Calculated properties

According to DFT (PBEsol), HfMnRhFe (P-42m) has a density of states within about 0.4 eV of the Fermi energy of 0.806 states/eV per atom, a spin polarization near the Fermi level of 43.84 %, a max. atomic spin moment ms of 3.238 μB and a configurational energy (F-43m ordering taken as zero) of 12.07 meV/atom.
At the r²SCAN+D3(BJ) level, C14H6Mn2O6 (P-1) (at 6 GPa) shows a volume per atom of 9.3 Å³ per atom. Measurements on C14H6Mn2O6 (P-1) at ambient pressure find a volume of 12.14 Å³/atom (150 K, diffraction).
At the HSE06 hybrid DFT level, ZrPtNi3Pd (Cc) shows a density of states within about 0.4 eV of the Fermi energy of 0.538 states/eV per atom.
At the optB88-vdW level, K2MgCl2I2 (I4/mmm) shows a calculated smallest valence-to-conduction band gap at the same k-point of 3.576 eV.
At the DFT-LDA level, TiSn3SSe7 (Pm) ((001) biaxial strain, ε∥ = -2.4%, ε⊥ = 0) shows a density of states within about 0.4 eV of the Fermi energy of 0.296 states/eV per atom.
According to evGW0@r²SCAN, InAl3AsPSb2 (I212121) (on the lattice of InGa3AsPSb2) has a calculated smallest valence-to-conduction band gap at the same k-point of 1.726 eV.
At the DFT (PBEsol) level, Cu2MnHfS4 (I-42m) (under biaxial strain of -1% in the (010) plane) shows a calculated band gap of 0.95 eV.
According to TM, Hf3PtSe8 (P-3m1) has a calculated band gap of 0.33 eV.
At the TM level, La2PdZnSb2O2 (P-4m2) (on the lattice of La2PdZnAs2O2) shows a calculated band gap of 0.00 eV.
According to r2SCAN meta-GGA, Ca2Ir4InGe3 (P-4m2) (under uniaxial strain of -1.2% in the [001] direction) has a volume per atom of 18.6 Å³ per atom.
At the HSE06 hybrid DFT level, Pb2CoNbO6 (Fm-3m) shows a ΔHf of -1.73 eV atom⁻¹.
According to HSE06+BSE, TlCaF3 (Pm-3m) has a median of the energy distribution of optical transitions of 6.825 eV.
At the DFT (PBEsol) level, SrCu4Ge3 (P4/mmm) shows a density of states within about 0.2 eV of the Fermi energy of 0.400 states/eV per atom.
According to DFT (PBEsol), Pb2BiTaO6 (P4/mmm) (at 8 GPa) has a density of states within about 0.2 eV of the Fermi energy of 0.231 states/eV per atom.
According to DFT (PBEsol), CoNiAgCu (Pmm2) (under uniaxial strain of +0.5% in the [001] direction) has a net magnetization of 0.50 μ_B/atom.
According to BEEF-vdW, Mg2AgAlTe4 (I-42m) (under biaxial strain of -1.5% in the (100) plane) has a calculated band gap of 1.73 eV.
According to DFT-LDA, GeS2 (Pa-3) has a volume per atom of 17.8 Å³ per atom. Experiment gives GeS2 (I-42d) a volume of 22.88 Å³/atom (diffraction).
At the HSE06 hybrid DFT level, TiAg (Pm-3m) shows a bulk modulus K of 104 GPa.
At the HSE06 hybrid DFT level, TiPdPb (F-43m) shows a volume per atom of 20.3 Å³ per atom.
According to HSE06 hybrid DFT, GeSi2 (P-3m1) (under biaxial strain of -2.4% in the (0001) plane) has a calculated smallest valence-to-conduction band gap at the same k-point of 1.574 eV, a strain energy per atom of 18.30 meV/atom and an average in-plane stress (σxx + σyy)/2 (tensile > 0) of -5.942 GPa.
According to mBEEF, Hf5Ga2Ge3 (R-3m) has a calculated band gap of 0.00 eV.
According to r2SCAN meta-GGA, Ta8Nb3 (C2/m) (at 4.5 GPa) has a density of states within about 0.4 eV of the Fermi energy of 1.265 states/eV per atom.
At the SG4 level, YGaSnSi (P4/mmm) (under biaxial strain of +3% in the (110) plane) shows a volume per atom of 21.3 Å³ per atom.
At the PET-OMat-S (machine-learned potential) level, Ti4FeRh (P4/mmm) shows a volume per atom of 14.8 Å³ per atom.